Computed values

| formula | space group | case | theory | remark | result | experiment |
|---|---|---|---|---|---|---|
| Hf<sub>4</sub>S<sub>5</sub>ClSe<sub>2</sub> | Cm | small pair separation | r2SCAN+D3(BJ) | doubtful: the moment doesn't fit the electron count, so bands are partly filled on this k-mesh | calculated maximum gap around the Fermi energy 0.871 eV; calculated HOMO-LUMO gap 0.000 eV | - |
| CdCaF<sub>4</sub> | R-3m | - | PBEsol | - | calculated maximum gap around the Fermi energy 4.308 eV; calculated HOMO-LUMO gap 4.308 eV | - |
| Li<sub>2</sub>O | Fm-3m | neutral Li vacancy, simulation box of 48 atoms | r2SCAN+rVV10 | - | calculated maximum gap around the Fermi energy 5.778 eV; calculated HOMO-LUMO gap 0.000 eV | undoped Li2O (Fm-3m): band gap = 8.0 eV (single crystal) |
| Sb<sub>2</sub>O<sub>5</sub> | C2/c | substitutional As impurity at the Sb site, 1 out of 8 | HSE06@PBE | - | calculated maximum gap around the Fermi energy 2.234 eV; calculated HOMO-LUMO gap 2.234 eV | Sb2O5 (phase not stated): band gap = 3.0 eV (anodic passive film on the metal) |
| Sn<sub>3</sub>ZrS<sub>8</sub> | R-3m | substitutional Ga impurity at the Sn site, 16.7% Ga-doped | PBE | - | calculated maximum gap around the Fermi energy 0.580 eV; calculated HOMO-LUMO gap 0.000 eV | - |
| ordered Sc<sub>0.5</sub>Al<sub>0.5</sub>N | R-3m | neutral interstitial O, simulation box of 28 atoms | PBE | - | calculated maximum gap around the Fermi energy 1.206 eV; calculated HOMO-LUMO gap 1.206 eV | - |
| BiSbS<sub>3</sub> | Cm | neutral S vacancy (next to 2 Sb), simulation box of 30 atoms | HSE06 | - | calculated maximum gap around the Fermi energy 0.525 eV; calculated HOMO-LUMO gap 0.511 eV | - |
| W2SSe3 | P3m1 | - | GFN1-xTB (tight binding) | - | calculated maximum gap around the Fermi energy 1.403 eV; calculated HOMO-LUMO gap 1.403 eV | - |
| PbTiBa<sub>2</sub>O<sub>6</sub> | Fm-3m | - | RPBE | - | calculated maximum gap around the Fermi energy 1.451 eV; calculated HOMO-LUMO gap 1.451 eV | - |
| ordered Ga<sub>1.5</sub>Al<sub>0.5</sub>O<sub>3</sub> | R3 | substitutional Zn impurity at the Ga site (site 1 of 3), 1 out of 12 | r2SCAN+rVV10 | - | calculated maximum gap around the Fermi energy 3.961 eV; calculated HOMO-LUMO gap 0.000 eV | Ga1.5Al0.5O3 (alloy, monoclinic beta, C2/m): band gap = 5.15 eV (film, XPS energy loss onset) |
| Pb<sub>6</sub>SSe<sub>5</sub> | P2/m | - | PBEsol | - | calculated maximum gap around the Fermi energy 0.280 eV; calculated HOMO-LUMO gap 0.280 eV | - |
| ordered Hf<sub>0.5</sub>Zr<sub>0.5</sub>O<sub>2</sub> | Pc | neutral Hf-on-Zr antisite defect, simulation box of 24 atoms | PBE | - | calculated maximum gap around the Fermi energy 4.137 eV; calculated HOMO-LUMO gap 4.137 eV | - |
| Mg4H2O5 | P-3m1 | neutral O vacancy (site 2 of 3), 44-atom cell | PBE+D3(BJ) | - | calculated maximum gap around the Fermi energy 4.946 eV; calculated HOMO-LUMO gap 4.946 eV | - |
| TaCuO<sub>3</sub> | Cmcm | neutral O vacancy (2-fold site), simulation box of 30 atoms | PBEsol | - | calculated maximum gap around the Fermi energy 1.258 eV; calculated HOMO-LUMO gap 1.258 eV | undoped TaCuO3 (R-3c): band gap = 2.23 eV (powder, diffuse reflectance) |
| InGaP2 | Pm | neutral Ga-on-In antisite (site 1 of 3), 24-atom cell | HSE06@PBE | - | calculated maximum gap around the Fermi energy 1.588 eV; calculated HOMO-LUMO gap 1.588 eV | undoped In0.5Ga0.5P (alloy): band gap = 1.99 eV (13 K, direct) |
| ordered In<sub>0.75</sub>Ga<sub>0.25</sub>P | Amm2 | - | TPSS | - | calculated maximum gap around the Fermi energy 0.749 eV; calculated HOMO-LUMO gap 0.749 eV | In0.75Ga0.25P (P63mc): band gap = 1.6 eV (nanostructure, 10 K, photoluminescence assigned to band-to-band emission) |
| GaAl3O6 | R3 | - | LDA | - | calculated maximum gap around the Fermi energy 4.767 eV; calculated HOMO-LUMO gap 4.767 eV | GaAl3O6 (alloy, R-3c): band gap = 7.88 eV (film, XPS energy-loss onset) |
| Al1 Ga1 In2 O6 | No. 187 | neutral missing In atom, supercell of 30 atoms | LAK | - | calculated maximum gap around the Fermi energy 2.605 eV; calculated HOMO-LUMO gap 0.000 eV | - |
| β-Li<sub>3</sub>Sb | - | neutral Li vacancy (next to 8 Li), simulation box of 32 atoms | PBE0 | doubtful: the k-mesh, or the interpolation on it, may be too coarse | calculated maximum gap around the Fermi energy 1.265 eV | undoped Li3Sb (β, Fm-3m): band gap = 1.25 eV |
| InGa2AlO6 | R3 | Zn substituting for In, 1 in 4 | LDA | - | calculated maximum gap around the Fermi energy 2.942 eV; calculated HOMO-LUMO gap 0.000 eV | - |
| ordered Hf<sub>0.5</sub>Zr<sub>0.5</sub>Se<sub>2</sub> | P-3m1 | substitutional Br impurity at the Se site (next to 3 Zr), doped with 25% bromine and biaxially strained by +1.5% in the (0001) plane | HSE06 | doubtful: the moment doesn't fit the electron count, so bands are partly filled on this k-mesh | calculated maximum gap around the Fermi energy 0.210 eV; calculated HOMO-LUMO gap 0.000 eV; total spin moment m<sub>s</sub> of the cell 0.689 Bohr magnetons; largest on-site spin moment 0.088 Bohr magnetons | - |
| ordered Ge<sub>0.25</sub>Si<sub>0.75</sub>C | P3m1 | - | GFN1-xTB (tight binding) | - | calculated maximum gap around the Fermi energy 2.632 eV; calculated HOMO-LUMO gap 2.632 eV | - |
| Mo<sub>4</sub>S<sub>4</sub>SeTe<sub>3</sub> | Cm | substitutional Nb impurity at the Mo site (next to 4 S and 2 Se), 1 out of 8 | PBE+D3(BJ) | doubtful | calculated maximum gap around the Fermi energy 0.351 eV | - |
| CaZnO2 | P3m1 | Cu substituting for Ca (site 1 of 3), 1 in 12 | PBEsol | - | calculated maximum gap around the Fermi energy 0.818 eV; calculated HOMO-LUMO gap 0.000 eV | - |